RuPt3 in P4/nmm, at 2.5 GPa
functional: DFT-PBEsol
density of states within about 0.2 eV of the Fermi energy: 1.270 states/eV per atom

Sn2Pb3Si3 in Amm2, -1.5% (001) biaxial strain
functional: DFT-HSE06
remark: doubtful: the k-mesh, or the interpolation on it, may be too coarse
density of states within about 0.2 eV of the Fermi energy: 0.087 states/eV per atom

CaTiIrAl in P4/nmm, -1.5% (110) biaxial strain
functional: LAK
remark: doubtful: the average over energy may be far from the value at the Fermi level itself, and can even change the other way
density of states within about 0.2 eV of the Fermi energy: 0.182 states/eV per atom

Mn2InN in P63/mmc
functional: DFT-r2SCAN
remark: not the ground state
density of states within about 0.2 eV of the Fermi energy: 0.620 states/eV per atom
spin polarization ratio near the Fermi energy: -6.49 %
maximum atom-resolved spin moment: 2.421 Bohr magnetons

Fe3Ni5 in P4/mmm, with the lattice vectors of Pt3Ni5
functional: DFT-r2SCAN
density of states within about 0.2 eV of the Fermi energy: 0.826 states/eV per atom
spin polarization ratio near the Fermi energy: -69.82 %
maximum atom-resolved spin moment: 3.311 Bohr magnetons

Au3Cu3Sn2 in Pmmm
functional: DFT-PBEsol
density of states within about 0.2 eV of the Fermi energy: 0.346 states/eV per atom

LaAgBiF in P4/nmm
functional: DFT-PBEsol
density of states within about 0.2 eV of the Fermi energy: 0.036 states/eV per atom

PuS in P63/mmc, optimized from the NiAs prototype
functional: DFT (LDA)
density of states within about 0.2 eV of the Fermi energy: 2.957 states/eV per atom
⟨vF⟩: 0.876 10⁵ m/s
spin polarization ratio near the Fermi energy: 87.69 %
maximum atom-resolved spin moment: 5.283 Bohr magnetons

BaMgCu in P4/nmm, +2% (001) biaxial strain
functional: DFT-HSE06
density of states within about 0.2 eV of the Fermi energy: 0.647 states/eV per atom

Pd2TeSe6 in P-31m
functional: WC
remark: doubtful
density of states within about 0.2 eV of the Fermi energy: 0.424 states/eV per atom

Ti2NbSiGe5 in C2, at 8 GPa
functional: HSE03
density of states within about 0.2 eV of the Fermi energy: 0.260 states/eV per atom

CoPd in P4/nmm
functional: DFT-PBEsol
density of states within about 0.2 eV of the Fermi energy: 0.980 states/eV per atom
⟨vF⟩: 3.605 10⁵ m/s
spin polarization ratio near the Fermi energy: -59.53 %
maximum atom-resolved spin moment: 1.815 Bohr magnetons
orbital magnetic moment of the most magnetic element: 0.080 Bohr magnetons
measured: CoPd (alloy, Fm-3m): ordered moment 2 μB (for Co, neutron diffuse scattering)

HfTaGe in P4/nmm, at 2.5 GPa
functional: DFT-PBEsol
density of states within about 0.2 eV of the Fermi energy: 0.349 states/eV per atom

La2PdCdSb2O2 in P-4m2, with the lattice vectors of La2PdZnSb2O2
functional: DFT-r2SCAN
density of states within about 0.2 eV of the Fermi energy: 0.287 states/eV per atom

CuBi in Pmma, +2% biaxial strain in the (001) plane
functional: HSE06+D3(BJ)
remark: doubtful
density of states within about 0.2 eV of the Fermi energy: 0.244 states/eV per atom

hexagonal WC in P-6m2
functional: BLYP
density of states within about 0.2 eV of the Fermi energy: 0.159 states/eV per atom

Bi4As3Se in Pm
functional: DFT-HSE06
density of states within about 0.2 eV of the Fermi energy: 0.302 states/eV per atom

Ti5WMn4 in P4/mmm, at 12 GPa
functional: DFT-r2SCAN
density of states within about 0.2 eV of the Fermi energy: 1.012 states/eV per atom

InGaBi2 in C2/m, +0.8% (001) biaxial strain
functional: DFT-r2SCAN
density of states within about 0.2 eV of the Fermi energy: 0.337 states/eV per atom
total energy per atom referenced to zero strain: 1.010 meV atom⁻¹
direction-averaged in-plane stress σip (positive for tension): 0.648 GPa

Nb3In in Pm-3n
functional: DFT (LDA)
density of states within about 0.2 eV of the Fermi energy: 1.594 states/eV per atom

Zr2HfWN4 in C2/m
functional: DFT (LDA)
density of states within about 0.2 eV of the Fermi energy: 0.217 states/eV per atom

WAs2 in C2/m
functional: DFT-r2SCAN
density of states within about 0.2 eV of the Fermi energy: 0.359 states/eV per atom

Hf3Mn4Al in R-3m
functional: DFT-r2SCAN
density of states within about 0.2 eV of the Fermi energy: 0.598 states/eV per atom
spin polarization ratio near the Fermi energy: -38.39 %
modulus of rigidity (Hill average): 56.17 GPa
VRH-averaged elastic modulus E: 146.6 GPa
stiffness matrix element C11: 202.4 GPa
stiffness matrix element C12: 91.88 GPa

hcp Ru, ε_[11-20] = -0.75%, uniaxial
functional: OFR2
density of states within about 0.2 eV of the Fermi energy: 0.802 states/eV per atom
⟨vF⟩: 6.530 10⁵ m/s
total energy per atom referenced to zero strain: 1.427 meV atom⁻¹
applied uniaxial stress (σ > 0 for tension): -4.123 GPa